{"compound": "ordered Sc0.4Ga0.6N", "space_group": "Imm2, #44", "system": "cell parameters taken from Sc2Al3N5", "method": "TASK", "calculated band gap [eV]": 3.42}
{"compound": "Rb2TaSBr5", "space_group": "I4mm, #107", "method": "rSCAN", "calculated band gap [eV]": 2.09}
{"compound": "ordered In0.25Al0.75Sb", "space_group": "P-43m, #215", "system": "at 2 GPa", "method": "evGW0@r²SCAN", "calculated band gap [eV]": 1.54}
{"compound": "Mg2SnGeP4", "space_group": "I-4, #82", "method": "DD-r²SCANH", "calculated band gap [eV]": 2.38}
{"compound": "half-Heusler TiPtGe", "space_group": "F-43m, #216", "method": "OFR2", "calculated band gap [eV]": 1.04}
{"compound": "ZrSnPtS6", "space_group": "P3m1, #156", "system": "+1.5% [1-100]/[0001] shear strain", "method": "HSE06+D3(BJ)", "calculated band gap [eV]": 1.02}
{"compound": "Ga2PN", "space_group": "P4/mmm, #123", "method": "r2SCAN meta-GGA", "calculated band gap [eV]": 0.00}
{"compound": "AlGa3N2P2", "space_group": "P3m1", "system": "on the lattice of AlGa3N2As2", "method": "DFT-LDA", "calculated band gap [eV]": 0.00}
{"compound": "CdBePH", "space_group": "P3m1", "method": "HSEsol", "calculated band gap [eV]": 0.00}
{"compound": "Sn4SSeTe2", "space_group": "R-3m, #166", "method": "AM05", "calculated band gap [eV]": 0.00}
{"compound": "Pd2CuSn4", "space_group": "R-3m, #166", "system": "+5.4% [0001]/[1-100] shear strain", "method": "r²SCAN+SOC", "calculated band gap [eV]": 0.00}
{"compound": "Na2Al2SSe3", "space_group": "C2, #5", "method": "r2SCAN meta-GGA", "calculated band gap [eV]": 3.53}
{"compound": "TiMoCAs", "space_group": "P-6m2, #187", "method": "HSE06 hybrid DFT", "calculated band gap [eV]": 0.00}
{"compound": "Pt", "space_group": "Fm-3m", "system": "+2% uniaxial strain along [111]", "method": "SCAN+rVV10", "calculated band gap [eV]": 0.00, "experimental value": "unstrained Pt (Fm-3m): band gap = 0 eV (a metal, no gap)"}
{"compound": "Cd2MnS3", "space_group": "P63mc, #186", "system": "ε_biax = +3% in the (11-20) plane", "method": "PBE0", "remark": "not the ground state", "calculated band gap [eV]": 2.44}
{"compound": "Cd5ZnS5Te", "space_group": "Cm, #8", "method": "HSE06 hybrid DFT", "calculated band gap [eV]": 0.37}